Calculated properties

Task: estimate the PET-MAD-S 1.6+D3(BJ) (machine-learned potential) result for AgTlSn₂As₄ (I-4, no. 82) (at 3 GPa).
Answer: atomic volume 27 Å³/atom

Q: What does DFT (PBE) give for Cs2SnBr3I3 (Fmm2) (+1.5% biaxial strain in the (001) plane)?
A: The atomic volume is 45 Å³/atom.

Task: estimate the DFT (PBEsol) result for CeHf₃Si₄ (Pm, no. 6) (under uniaxial strain of -1% in the [100] direction).
Answer: atomic volume 18 Å³/atom

Q: What does PBE+U give for Ca₂AsVO₆ (Cmc2₁, no. 36)?
A: The atomic volume is 14 Å³/atom.

Task: estimate the DFT-LDA result for LiSn2Si4 (Amm2).
Answer: atomic volume 20 Å³/atom

Task: estimate the DFT (PBE) result for Hf2NO (R-3m).
Answer: atomic volume 12 Å³/atom

Q: What does PET-OMAD-S (machine-learned potential) give for 4H-carborundum?
A: The atomic volume is 10 Å³/atom.
As measured, SiC (R3m) has a volume of 10.33 Å³/atom (diffraction).

Q: What does LAK give for In₂Ga₂SeTe₃ (Fmm2, no. 42) (at 4.5 GPa)?
A: The atomic volume is 28 Å³/atom.

Task: estimate the r2SCAN meta-GGA result for MnP-type iridium monosilicide (Pnma, no. 62).
Answer: atomic volume 14 Å³/atom
Experiment gives it a volume of 13.99 Å³/atom (diffraction).

Q: What does MACE-MPA-0 (machine-learned potential) give for SnSi₂O₆ (C222, no. 21) ((001) plane strained biaxially by -1.6%)?
A: The atomic volume is 16 Å³/atom.

Q: What does DFT-LDA give for NbWMo₂S₈ (P-6m2, no. 187)?
A: The atomic volume is 17 Å³/atom.

Q: What does DFT (PBE) give for RuV3O8 (Cmmm) (remark: doubtful)?
A: The atomic volume is 10 Å³/atom.

Task: estimate the DFT-LDA result for nickel (Ni) (Fd-3m, no. 227).
Answer: atomic volume 11 Å³/atom
Measurements on Ni (Fm-3m) find a volume of 10.94 Å³/atom (293 K, diffraction).

Task: estimate the DFT-LDA result for CaB6 (Pm-3m) (-0.75% uniaxial strain along [001]).
Answer: atomic volume 10 Å³/atom
In the lab, unstrained CaB6 (Pm-3m) shows a volume of 10.21 Å³/atom (diffraction).

Q: What does DFT (PBE) give for titanium monosilicide (TiSi) (Cmmm, no. 65)?
A: The atomic volume is 15 Å³/atom.

Task: estimate the PET-OMat-S (machine-learned potential) result for W3MoGeSi7 (Imm2) (+1.2% biaxial strain in the (001) plane).
Answer: atomic volume 14 Å³/atom

Task: estimate the PET-MAD-S 1.6 (machine-learned potential) result for Ga3PAsSb (P3m1).
Answer: atomic volume 24 Å³/atom

Task: estimate the PET-OMat-S+D3(BJ) (machine-learned potential) result for PbBi6S10 (R-3m).
Answer: atomic volume 26 Å³/atom

Task: estimate the DFT-LDA result for orthorhombic bismuth nickel oxide ((001) plane strained biaxially by +2%).
Answer: atomic volume 11 Å³/atom

Q: What does DFT (PBE) give for MnFeCo₂ (P2/m, no. 10)?
A: The atomic volume is 12 Å³/atom.

Task: estimate the DFT (PBEsol) result for Cd₄S₂SeTe (Pm, no. 6) (at 1.5 GPa).
Answer: atomic volume 27 Å³/atom

Task: estimate the DFT (PBEsol) result for ordered CuCl₀.₅Br₀.₅ (Amm2, no. 38).
Answer: atomic volume 17 Å³/atom

Q: What does PBE+D3 give for Rb₅PH₂ (P4/mmm, no. 123)?
A: The atomic volume is 38 Å³/atom.

Q: What does DFT (PBEsol) give for ordered Sn₀.₂₅Si₀.₂₅Ge₀.₅ (R3m, no. 160)?
A: The atomic volume is 25 Å³/atom.

Q: What does DFT (PBE) give for NaCl-type cadmium(II) selenide?
A: The atomic volume is 23 Å³/atom.
When CdSe (P63mc) is measured, the volume is 28.05 Å³/atom (diffraction).

Q: What does AM05 give for Sn₃Ge₂SiN₈ (Pm, no. 6)?
A: The atomic volume is 14 Å³/atom.

Q: What does PET-OMat-S (machine-learned potential) give for FePt₂ (P-3m1, no. 164)?
A: The atomic volume is 15 Å³/atom.

Q: What does r2SCAN meta-GGA give for ZrTa₃C₄ (R-3m, no. 166)?
A: The atomic volume is 12 Å³/atom.

Q: What does revPBE give for Co₃PdNi₃ (R3, no. 146)?
A: The atomic volume is 12 Å³/atom.

Q: What does DFT (PBE) give for PbSiGe₂ (Pmm2, no. 25) (under uniaxial strain of -1.6% in the [100] direction)?
A: The atomic volume is 27 Å³/atom.

Q: What does MACE-MPA-0 (machine-learned potential) give for ZrVSiGe (Pmm2, no. 25) ((001) plane strained biaxially by +2.4%) (remark: doubtful: it relaxed to a cell whose proportions differ from the given one's by over 8%)?
A: The atomic volume is 17 Å³/atom.

Task: estimate the PBE+D4 result for Na3As-type Rb3As (P63/mmc) (+2% biaxial strain in the (0001) plane).
Answer: atomic volume 46 Å³/atom